HSE06 run on HgNa4Sb2 (R-3m) finished: calculated least direct gap = 1.48 eV
HSE06 run on PI3 (P63cm) finished: calculated least direct gap = 2.70 eV
r²SCAN+rVV10 run on CrSCl (Pmmn) finished: calculated least direct gap = 1.02 eV
HSE06 run on HgRb2F4 (I4/mmm) finished: calculated least direct gap = 5.23 eV
HSE06 run on ordered TlBr0.5Cl0.5 (Fm-3m) finished: calculated least direct gap = 2.52 eV
HSE06 run on Zn(CN)(NH2) (Pmc21) finished: calculated least direct gap = 4.70 eV
HSE06 run on PtPbO2 (Imma) finished: calculated least direct gap = 0.87 eV
HSE06 run on Hf(SO4)2·4H2O (Fddd) finished: calculated least direct gap = 6.68 eV
HSE06 run on wolframite-type MoMgO4 finished: calculated least direct gap = 4.10 eV, density = 4.70 g/cm³, energy above competing phases = 40 meV/atom [measured: MoMgO4 (C2/m): band gap = 4.97 eV (single crystal, optical absorption edge)]
HSE06 run on Sr4N2HBr (R-3m) finished: calculated least direct gap = 2.94 eV, density = 4.31 g/cm³, energy above competing phases = 4 meV/atom
HSE06 run on NaSbSe2 (Fdd2) finished: calculated least direct gap = 1.57 eV, density = 4.68 g/cm³, energy above competing phases = 14 meV/atom [measured: NaSbSe2 (Fm-3m): band gap = 1.3 eV (298 K, approximate); NaSbSe2 (β, NaCl type, high-temperature modification, Fm-3m): density = 4.73 g/cm³ (X-ray density)]
r²SCAN+U run on delafossite CrCuO2 finished: calculated least direct gap = 2.24 eV [measured: smallest direct gap = 3.24 eV (powder, 295 K, diffuse reflectance)]
r²SCAN+rVV10 run on CuCsBr2 (I-4m2) finished: calculated least direct gap = 2.19 eV
PBE run on MgCl2 (R-3m) finished: calculated least direct gap = 5.70 eV
HSE06 run on TcLi2N3 (Cmc2_1) finished: calculated least direct gap = 2.70 eV
HSE06 run on YSBr (Pmmn) finished: calculated least direct gap = 3.92 eV
HSE06 run on Ba5Se3Cl4 (R-3m) finished: calculated least direct gap = 3.89 eV
HSE06 run on AuHS (C2/m) finished: calculated least direct gap = 2.23 eV
HSE06 run on CsGeTaS5 (P1) finished: calculated least direct gap = 2.19 eV, calculated band gap with spin-orbit coupling = 2.13 eV [measured: CsGeTaS5 (triclinic): band gap = 1.99 eV]
HSE06 run on Ge2BrCl3 (Pc) finished: calculated least direct gap = 3.92 eV
r2SCAN run on Ag2HgI4 (P21) finished: calculated least direct gap = 1.18 eV [measured: Ag2HgI4 (I-4): band gap = 2.45 eV (nanostructure, diffuse reflectance)]
HSE06 run on ScCuBaTe3 (Cmcm) finished: calculated least direct gap = 1.28 eV
HSE06 run on CdSb2S3Br2 (P-3m1) finished: calculated least direct gap = 1.23 eV
HSE06 run on Ag3I5 (C2) finished: calculated least direct gap = 1.99 eV
r²SCAN+rVV10 run on LiBaP (P-6m2) finished: calculated least direct gap = 1.01 eV
HSE06 run on ordered Sr0.5Ca0.5I0.5Br1.5 (P2_1) finished: calculated least direct gap = 5.04 eV, calculated band gap with spin-orbit coupling = 4.78 eV
HSE06 run on Hg4BF5 (P1) finished: calculated least direct gap = 1.85 eV
HSE06 run on Ag2GeF6 (P-31m) finished: calculated least direct gap = 3.86 eV
r2SCAN run on Al2Sc3C2O2N (R-3m) finished: calculated least direct gap = 1.23 eV
HSE06 run on TaCsO2F2 (P4/mmm) finished: calculated least direct gap = 4.44 eV, density = 6.17 g/cm³
HSE06 run on InTlS2 (I-42d) finished: calculated least direct gap = 3.18 eV [measured: InTlS2 (monoclinic layered, C2/c): smallest direct gap = 2.28 eV (300 K, optical measurements)]
HSE06 run on CuKO (I4/mmm) finished: calculated least direct gap = 2.87 eV, density = 3.27 g/cm³, energy above competing phases = -62 meV/atom [measured: CuKO (KAgO type, I-4m2): density = 3.27 g/cm³ (directly measured density)]